| Formula | Space group | System | Method | Remark | Result | expt. |
|---|---|---|---|---|---|---|
| CrTiO3 | P1, triclinic | - | r²SCAN+U | - | highest phonon frequency 707 cm-1; highest longitudinal phonon frequency at gamma 707 cm-1; mean phonon frequency 396 cm-1; Debye temperature of the mean phonon frequency 759 K; widest phonon gap 13 cm-1; zero point energy 73.6 meV/atom | - |
| A15 Nb3Sb | - | - | DFT (r2SCAN) | - | phonon-limited resistivity at 300 K 69 μΩ cm | resistivity 70 μΩ cm (single crystal, 295 K, spot-welded leads) |
| lithium orthotantalate (Li3TaO4) | P2/c, monoclinic | - | DFT (r2SCAN) | - | rms displacement along one axis at 298 K (Li) 0.123 Å; rms displacement along one axis at 298 K (Ta) 0.064 Å; rms displacement along one axis at 298 K (O) 0.078 Å | - |
| CaCrO4 | I41/a | at 300 K | DFT (r2SCAN) | - | lattice thermal conductivity within one 100 nm grain (a) 3.4 W/(m K); lattice thermal conductivity within one 100 nm grain (b) 3.4 W/(m K); lattice thermal conductivity within one 100 nm grain (c) 2.4 W/(m K) | - |
| CuPt-ordered In2AsP | - | - | DFT (r2SCAN) | - | band gap's slope at 300 K (by thermal expansion) -0.07 meV/K; band gap's zero point shift (by thermal expansion) -20 meV; band gap's shift at 300 K (by thermal expansion) -28 meV | - |
| Mg3MnTe4 | P-4m2, tetragonal | - | r²SCAN+rVV10 and PBEsol+U | signs depend on the cell's orientation | piezoelectric strain coefficient (d15) -7.3 pC/N; piezoelectric strain coefficient (d31) -3.2 pC/N | - |
| Cu2ZnSnTe2Se2 | Fmm2, orthorhombic | electrons as charge carriers | r²SCAN + spin-orbit coupling | The undoped crystal's own electrons and holes change the coefficient by 10 μV/K or more up to 10²⁰ per cm³ at 300 K, up to 10²⁰ at 600 K and up to 10²⁰ at 900 K, and the second set's often at heavier doping and lower temperature too. Those values, of which some even have their sign reversed, hang on the overlap, and on giving electrons and holes the same relaxation time. r2SCAN can close a real gap. HSE06 gives these bands a gap of 0.19 eV | Seebeck coefficient at 900 K (doping 1e+18 per cm³) 7 μV/K; Seebeck coefficient at 900 K (doping 1e+19 per cm³) 3 μV/K; Seebeck coefficient at 900 K (doping 1e+20 per cm³) -40 μV/K; Seebeck coefficient at 900 K (doping 1e+21 per cm³) -65 μV/K | - |
| Li2EuGeS4 | I-42m | - | r²SCAN and HSE06 | signs depend on the cell's orientation | piezoelectric stress coefficient (e14) -0.01 C/m²; piezoelectric stress coefficient (e36) -0.42 C/m² | - |
| Cd2TeSe | R3m, rhombohedral | electrons as charge carriers | HSE06 + spin-orbit coupling | - | highest power factor over relaxation time (300 K) 1.3 ×10¹⁰ W/(m K² s); highest power factor over relaxation time (600 K) 3.5 ×10¹⁰ W/(m K² s); highest power factor over relaxation time (900 K) 6.3 ×10¹⁰ W/(m K² s) | - |
| BaLaAuSe2S | Cmcm, orthorhombic | electrons as charge carriers | r²SCAN + spin-orbit coupling | - | Seebeck coefficient at 900 K (doping 1e+18 per cm³) -670 μV/K; Seebeck coefficient at 900 K (doping 1e+19 per cm³) -473 μV/K; Seebeck coefficient at 900 K (doping 1e+20 per cm³) -278 μV/K; Seebeck coefficient at 900 K (doping 1e+21 per cm³) -109 μV/K | - |
| BaSrMgSe3 | Pnma, orthorhombic | 300 K | r²SCAN+rVV10 | - | cubic forces at classical thermal displacements percent of harmonic 19; four phonon percent of heat carrying phonons scattering 11; tunnelling percent of conductivity 10 | - |
| InSbSe | Cm, monoclinic | - | r²SCAN+rVV10 and r²SCAN | - | electron Frohlich coupling 0.343; electron polaron binding 7.5 meV; electron polaron mass 0.28 m_e; hole Frohlich coupling 0.577; hole polaron binding 13 meV; hole polaron mass 0.68 m_e | - |
| rhombohedral silver tantalate | R3c, rhombohedral | - | DFT (r2SCAN) | - | rms displacement along one axis at 0 K (Ag) 0.045 Å; rms displacement along one axis at 0 K (Ta) 0.029 Å; rms displacement along one axis at 0 K (O) 0.060 Å | - |
| MgZnS2 | Cm | - | DFT (r2SCAN) | - | isochoric specific heat at 298 K 0.576 J/(g K) | - |
| SrAg2O4 | I4_1/a, tetragonal | - | DFT (r2SCAN) | - | nearest neighbours (Ag–O) 2.00 Å; nearest neighbours (Sr–O) 2.59 Å | - |
| In3SbS6 | P2_1/m, monoclinic | - | r²SCAN+rVV10 and r²SCAN | - | mean electronic permittivity 8.41 | - |
| AgCd2GaSe4 | I-42m, tetragonal | - | r²SCAN+rVV10 | - | rms displacement along one axis at 0 K (Ag) 0.056 Å; rms displacement along one axis at 0 K (Cd) 0.048 Å; rms displacement along one axis at 0 K (Ga) 0.045 Å; rms displacement along one axis at 0 K (Se) 0.046 Å | - |
| Sr7H12Cl2 | P-6, hexagonal | electrons as charge carriers | HSE06 + spin-orbit coupling | - | highest power factor over relaxation time (300 K) 13 ×10¹⁰ W/(m K² s); highest power factor over relaxation time (600 K) 30 ×10¹⁰ W/(m K² s); highest power factor over relaxation time (900 K) 37 ×10¹⁰ W/(m K² s) | - |
| GaAl4Sb5 | Imm2, orthorhombic | - | r²SCAN+rVV10 | - | mean phonon frequency (Ga) 162 cm-1; mean phonon frequency (Al) 280 cm-1; mean phonon frequency (Sb) 123 cm-1 | - |
| YbTaO4 | P2/c | at 600 K | DFT (r2SCAN) | - | frequency below which heat is carried (50%) 69 cm-1; frequency below which heat is carried (90%) 417 cm-1 | - |
| ScGeNbO6 | P4_2nm, tetragonal | 300 K | DFT (r2SCAN) | - | cubic forces at classical thermal displacements percent of harmonic 13; four phonon percent of heat carrying phonons scattering 4; tunnelling percent of conductivity 8 | - |
| Ba3TeSe2 | Immm, orthorhombic | - | DFT (r2SCAN) | - | band gap's slope at 300 K (by thermal expansion) 0.08 meV/K; band gap's zero point shift (by thermal expansion) 6 meV; band gap's shift at 300 K (by thermal expansion) 26 meV | - |
| K2ReH9 | P-62m | - | DFT (r2SCAN) | - | strongest infrared line 1884 cm-1; strongest infrared line's intensity 1250 km/mol; total infrared intensity 4302 km/mol; highest polar longitudinal frequency 2034 cm-1 | - |
| weberite-type Ho3TaO7 | - | - | DFT (r2SCAN) | without LO-TO splitting | highest zone-center phonon frequency 898 cm-1 | - |